DFT results

We ran MACE-MPA-0 (machine-learned potential) on CeIr3B (Pm-3m) (-0.8% biaxial strain in the (001) plane) and found that its total energy per atom referenced to zero strain is 2.227 meV atom⁻¹ and its average of the two in-plane principal stresses (tension taken as positive) is -2.929 GPa. When ScFeC2 (Amm2) (on the lattice of ErFeC2) is calculated with LDA+U, the calculated energy band gap is 0.00 eV. We ran BLYP on Ru9Mo (P-6m2) and found that its mean density of states in a window of roughly ±0.2 eV centred on EF is 0.861 states/eV per atom. When Ba2P2O7 (C2/m) is calculated with PBEsol, the calculated direct band gap is 5.046 eV. When Cr2MoCu12 (I4/m) is calculated with PET-OMat-S (machine-learned potential), the average volume per atom is 12.5 A^3/atom. We ran r²SCAN+D3(BJ) on AgAuCl4 (C2/m) (on the lattice of AgAuBr4) and found that its R at 589 nm is 13.19 %, its refractive index at 589 nm is 2.139, its extinction coefficient k at 589 nm is 0.044, its refractive index at 193 nm is 2.043 and its extinction coefficient k at 193 nm is 0.457. When Ti3C2Si MAX phase is calculated with CHGNet 0.3.0 (machine-learned potential), the average volume per atom is 12.0 A^3/atom. Experimentally, Ti3C2Si (P63/mmc) has a volume of 11.96 Å³/atom (diffraction). When Co3GaGe2 (P6/mmm) is calculated with PBEsol, the C13 is 98.25 GPa, the C33 is 335.4 GPa, the C44 is 93.09 GPa, the maximum atom-resolved spin moment is 0.216 Bohr magnetons, the Poisson's ratio νH in the Hill approximation is 0.273 and the longitudinal sound speed in the polycrystalline material is 6.078 km/s.